Computed values

Formula	Space group	System	Functional	Remark	Result	experiment
V6AlSb	Pm-3	-	PBE	-	a-axis lattice constant 4.876 Å	-
TiP-type ZrAs	P6_3/mmc	-	PBE	-	a-axis lattice constant 3.834 Å; c lattice constant 12.95 Å	a = 3.8, c = 12.87 Å (hexagonal)
InAlS2	-	sheet	PBEsol	-	a-axis lattice constant 3.679 Å; mean NN distance 2.418 Å; thickness between the outermost atoms 4.957 Å; average distance from Al to its 4 nearest neighbors 2.429 Å	-
Ga2InSe3	Cm	-	r2SCAN+D3(BJ)	-	a-axis lattice constant 19.96 Å; b-axis lattice constant 3.835 Å; c lattice constant 8.498 Å; density 5.199 g/cm^3; mean NN distance 2.498 Å; cell angle beta (conventional cell) 105.3 degrees	-
LiYNCl	R3m	-	PBE	-	a-axis lattice constant 3.555 Å; c lattice constant 18.30 Å; density 3.614 g/cm^3; mean NN distance 2.421 Å; smallest interatomic separation 2.254 Å	-
InSb	P4/nmm	-	PBE+D3(BJ)	-	a-axis lattice constant 4.839 Å; c lattice constant 4.711 Å; density 7.122 g/cm^3; mean NN distance 3.024 Å; mean interlayer distance 4.711 Å	InSb (F-43m): density = 5.789 g/cm³ (single crystal, 293 K)
Ti2InN MAX phase	-	C substitutional on N, C doping level: 12.5%	PBE	-	a-axis lattice constant 3.110 Å; c lattice constant 14.00 Å; ⟨dNN⟩ (dopant site, 6-fold coordination) 2.114 Å; volumetric strain based on volume per atom 0.642 %	-
SiGe	Pmm2	C substituting for Ge (site 3 of 4), 1 in 12	LDA	-	a-axis lattice constant 3.838 Å; b-axis lattice constant 11.48 Å; c lattice constant 5.370 Å; ⟨dNN⟩ (dopant site, 4-fold coordination) 2.014 Å; volumetric strain based on volume per atom -5.127 %	-
Al2NP	P3m1	-	PBE	-	a-axis lattice constant 3.487 Å; c lattice constant 5.800 Å; density 2.691 g/cm^3; mean NN distance 2.037 Å; mean Al NN distance 1.990 Å	-
Ag3AsS3	R3c	Sb substitutional on As, 1-in-4 replacement	PBEsol	-	a-axis lattice constant 10.68 Å; c lattice constant 8.802 Å; ⟨dNN⟩ (dopant site, 3-fold coordination) 2.491 Å; volumetric strain based on volume per atom 1.253 %	-
CuPt-ordered InAs0.5Sb0.5	-	-	PBEsol	-	a-axis lattice constant 4.459 Å; c lattice constant 21.89 Å	-
Sn3VS8	P-3m1	two-dimensional crystal, 1-layer slab	PBE+D3(BJ)	-	a-axis lattice constant 7.198 Å	-
ordered Ba0.5Sr0.5NbO3	I4/mmm	-	LDA	-	a-axis lattice constant 5.674 Å; c lattice constant 8.036 Å	-
ordered Mg0.25Cd0.25Zn0.5S	P3m1	-	PBEsol	-	a-axis lattice constant 3.911 Å; c lattice constant 12.88 Å; density 3.850 g/cm^3; mean NN distance 2.361 Å; smallest interatomic separation 2.315 Å	-
Cu3Al	P4/mmm	Cd substituting for Al, 1 in 8	PBE	-	a-axis lattice constant 3.700 Å; c lattice constant 3.750 Å; ⟨dNN⟩ (dopant site, 12-fold coordination) 2.693 Å; volumetric strain based on volume per atom 1.585 %	-
NiO	I4/mmm	with +2.4% equibiaxial strain applied parallel to (001)	PBE	not the ground state	a-axis lattice constant 3.045 Å	-
InSc2YN4	I-4m2	C substitutional on N (next to 1 In, 3 Sc and 2 Y), 1-in-16 replacement	PBE	-	a-axis lattice constant 4.693 Å; c lattice constant 9.328 Å; ⟨dNN⟩ (dopant site, 6-fold coordination) 2.348 Å; volumetric strain based on volume per atom 0.687 %	-
SnPtTh	F-43m	-	r2SCAN	-	a-axis lattice constant 6.797 Å	a = 6.736 Å
WZnO4	P2/c	-	r2SCAN	-	a-axis lattice constant 4.674 Å; b-axis lattice constant 5.725 Å; c lattice constant 4.913 Å; cell angle beta (conventional cell) 90.57 degrees	a = 4.699, b = 5.729, c = 4.937 Å (single crystal, 293 K, single-crystal X-ray diffraction, on the paper's own axes)
Al3P2As	C222	Ga substituting for Al (next to 1 As and 3 P), 1 in 12	PBEsol	-	a-axis lattice constant 5.541 Å; b-axis lattice constant 16.59 Å; c lattice constant 5.541 Å; ⟨dNN⟩ (dopant site, 4-fold coordination) 2.391 Å; volumetric strain based on volume per atom -0.119 %	-
AlIrRuTi	P4mm	-	r2SCAN	-	a-axis lattice constant 3.053 Å; c lattice constant 5.999 Å; density 10.94 g/cm^3; mean NN distance 2.611 Å; average distance from Ir to its 14 nearest neighbors 2.816 Å	-
ordered Cd0.5Zn0.5O	P-4m2	-	PBEsol	-	a-axis lattice constant 3.365 Å; c lattice constant 4.907 Å; density 6.269 g/cm^3; mean NN distance 2.036 Å; average distance from Cd to its 4 nearest neighbors 2.189 Å	-
W3Nb2C2N3	P3m1	O substitutional on C (site 2 of 2), 1-in-8 replacement	PBEsol	-	a-axis lattice constant 2.908 Å; c lattice constant 14.27 Å; ⟨dNN⟩ (dopant site, 6-fold coordination) 2.239 Å; volumetric strain based on volume per atom -0.079 %	-
BiPtY	R3m	with -1.5% equibiaxial strain applied parallel to (111)	PBEsol	-	a-axis lattice constant 4.631 Å; c lattice constant 11.64 Å	-
Bi2Sb2As2Se2Te7	-	Br substitutional on Se (6-fold site) in a sheet, 1-in-4 replacement	PBE	-	a-axis lattice constant 4.265 Å; b-axis lattice constant 11.33 Å; thickness between the outermost atoms 7.425 Å; ⟨dNN⟩ (dopant site, 6-fold coordination) 3.251 Å; relative variation of the area per atom 2.482 %	-
Cd2Cl3Br	P3m1	Se substituting for Br, 1 in 4	PBE+D3(BJ)	-	a-axis lattice constant 3.859 Å; c lattice constant 12.06 Å; ⟨dNN⟩ (dopant site, 3-fold coordination) 2.725 Å; volumetric strain based on volume per atom -0.365 %	-
MoVB4	Pmmm	W substitutional on vanadium, 1-in-4 replacement	PBEsol	-	a-axis lattice constant 3.028 Å; b-axis lattice constant 3.130 Å; c lattice constant 5.248 Å; ⟨dNN⟩ (dopant site, 12-fold coordination) 2.364 Å; volumetric strain based on volume per atom 1.480 %	-
TaWMo2	Fm-3m	Nb substituting for Mo, 1 in 16	PBE	-	a-axis lattice constant 6.409 Å; ⟨dNN⟩ (dopant site, 8-fold coordination) 2.796 Å; volumetric strain based on volume per atom 0.398 %	-
PdRuGe2	P2_1	-	PBEsol	-	a-axis lattice constant 4.837 Å; b-axis lattice constant 4.867 Å; c lattice constant 4.901 Å; density 10.16 g/cm^3; mean NN distance 2.496 Å; cell angle beta (conventional cell) 91.51 degrees	-
TiSiO4	Cmmm	with -2% equibiaxial strain parallel to (001) in the ordered crystal's frame	PBE	-	a-axis lattice constant 6.170 Å; b-axis lattice constant 6.233 Å; c lattice constant 2.840 Å	-
In2GaPAs2	P-4m2	-	PBEsol	-	a-axis lattice constant 4.145 Å; c lattice constant 17.70 Å	-
permingeatite (Cu3SbSe4)	-	Br substitutional on Se, 1-in-16 replacement	PBE	-	a-axis lattice constant 5.727 Å; c lattice constant 11.51 Å; ⟨dNN⟩ (dopant site, 4-fold coordination) 2.716 Å; volumetric strain based on volume per atom 0.797 %	-